Simulation summary

Task: estimate the SevenNet-l3i5 (machine-learned potential) result for SrCaHf2O6 (space group Imm2).
Answer: cell volume per atom 13.5 Å³ per atom

Task: estimate the PBEsol result for YLuO3 (space group Pm-3m, No. 221).
Answer: cell volume per atom 14.4 Å³ per atom

Task: estimate the r2SCAN result for InGaAl2Se6 (space group Cm, No. 8) (biaxially strained by -1.2% in the (001) plane).
Answer: cell volume per atom 27.8 Å³ per atom

Measurements on unstrained Ca3WO6 (P21/c) find a volume of 12.91 Å³/atom (diffraction).
Task: estimate the PBEsol result for tricalcium tungstate (Ca3WO6) (space group R-3, No. 148) (biaxially strained by +2% in the (0001) plane).
Answer: cell volume per atom 13.9 Å³ per atom

Q: What does PET-MAD-S 1.6 (machine-learned potential) give for ZrTiN2 (space group C2/m, No. 12) (-1.5% uniaxial strain parallel to [001])?
A: The cell volume per atom is 10.8 Å³ per atom.

Task: estimate the PET-MAD-S 1.6+D3(BJ) (machine-learned potential) result for KLiSb2F12 (space group R-3m).
Answer: cell volume per atom 17.9 Å³ per atom

Experiment gives K2PtCl6 (Fm-3m) a volume of 25.00 Å³/atom (20 K, diffraction).
Task: estimate the PBE result for antifluorite potassium hexachloroplatinate.
Answer: cell volume per atom 27.8 Å³ per atom

Q: What does SevenNet-l3i5 (machine-learned potential) give for L12 Co3Pt?
A: The cell volume per atom is 12.2 Å³ per atom.

When LaH2 (Fm-3m) is measured, the volume is 15.00 Å³/atom (diffraction).
Task: estimate the r2SCAN result for fluorite-type LaH2 (space group Fm-3m).
Answer: cell volume per atom 15.1 Å³ per atom

Task: estimate the r2SCAN result for MgZn (space group P-6m2, No. 187).
Answer: cell volume per atom 17.9 Å³ per atom

Task: estimate the PET-OMat-S (machine-learned potential) result for CoPt2NiSi4 (space group Pm) (+4.5% biaxial strain in the (001) plane).
Answer: cell volume per atom 14.2 Å³ per atom

Q: What does PBE+D3 give for BiI2 (space group I4/mmm)?
A: The cell volume per atom is 35.3 Å³ per atom.

In experiments on AlPS4 (P222), the volume is 23.99 Å³/atom (diffraction).
Q: What does r2SCAN+D3(BJ) give for AlPS4 (space group P-42c)?
A: The cell volume per atom is 23.9 Å³ per atom.

Task: estimate the PBEsol result for CuBePI (space group Pmm2) (at 1 GPa).
Answer: cell volume per atom 19.7 Å³ per atom

Task: estimate the PET-OMat-S (machine-learned potential) result for CrPdOSe (space group Pm) (remark: doubtful: it relaxed to a cell whose proportions differ from the given one's by over 8%).
Answer: cell volume per atom 16.0 Å³ per atom

Task: estimate the PET-OMat-S (machine-learned potential) result for Co3Cu4 (space group R-3m, No. 166) (biaxially strained by +1% in the (0001) plane).
Answer: cell volume per atom 11.5 Å³ per atom

In experiments on unstrained AgO4I (I41/a), the volume is 14.51 Å³/atom (diffraction).
Q: What does PBE+D3(BJ) give for AgO4I (space group I-42m, No. 121) (biaxially strained by +1.6% in the (001) plane)?
A: The cell volume per atom is 16.6 Å³ per atom.

In experiments on NaF (Fm-3m), the volume is 12.49 Å³/atom (341 K, diffraction).
Q: What does PET-OMAD-S (machine-learned potential) give for rock-salt sodium fluoride?
A: The cell volume per atom is 12.6 Å³ per atom.

As measured, Si (Fd-3m) has a volume of 20.02 Å³/atom (298 K, diffraction).
Q: What does PBEsol give for hexagonal diamond silicon (space group P63/mmc, No. 194)?
A: The cell volume per atom is 20.1 Å³ per atom.

Q: What does MACE-MPA-0 (machine-learned potential) give for Pb2Bi2O5 (space group P21/c, No. 14)?
A: The cell volume per atom is 20.2 Å³ per atom.

Task: estimate the PET-OMat-S (machine-learned potential) result for HfSiC2 (space group P3m1, No. 156).
Answer: cell volume per atom 13.3 Å³ per atom

Q: What does PBEsol give for InAl (space group Cmmm)?
A: The cell volume per atom is 21.5 Å³ per atom.

Task: estimate the PET-OMat-S (machine-learned potential) result for Co2PtNiSi4 (space group Pm, No. 6).
Answer: cell volume per atom 12.8 Å³ per atom

Task: estimate the r2SCAN result for Au4CuIn2Sn (space group Pmm2, No. 25) (at 12 GPa).
Answer: cell volume per atom 17.9 Å³ per atom

Q: What does PBE give for Cs4AgInH8 (space group Cmmm, No. 65)?
A: The cell volume per atom is 27.6 Å³ per atom.

Q: What does LDA give for AlIn2N3 (space group Cc, No. 9)?
A: The cell volume per atom is 13.3 Å³ per atom.

In experiments on CuInSe2 (I-42d) at ambient pressure, the volume is 24.29 Å³/atom (diffraction).
Q: What does SevenNet-l3i5 (machine-learned potential) give for α-copper indium diselenide (at 2 GPa)?
A: The cell volume per atom is 24.6 Å³ per atom.

Q: What does PBEsol give for Ru2CoNi (space group Fm-3m) (at 6 GPa)?
A: The cell volume per atom is 11.8 Å³ per atom.

Experimentally, unstrained SiO2 (P3221) has a volume of 12.55 Å³/atom (diffraction).
Task: estimate the PET-OMAD-S (machine-learned potential) result for quartz (silica) (space group P3221, No. 154) (biaxially strained by +1% in the (0001) plane).
Answer: cell volume per atom 13.1 Å³ per atom

Q: What does PET-OMat-S+D3(BJ) (machine-learned potential) give for Bi3SbTe6 (space group Pm)?
A: The cell volume per atom is 33.4 Å³ per atom.

Measurements on Rb2WCl6 (Fm-3m) find a volume of 27.42 Å³/atom (293 K, diffraction).
Task: estimate the MACE-MPA-0 (machine-learned potential) result for Rb2WCl6 (space group Fm-3m, No. 225).
Answer: cell volume per atom 30.4 Å³ per atom

Task: estimate the MACE-MPA-0 (machine-learned potential) result for Ru5Ir (space group P-6m2, No. 187) (+0.8% uniaxial strain parallel to [1-100]).
Answer: cell volume per atom 14.0 Å³ per atom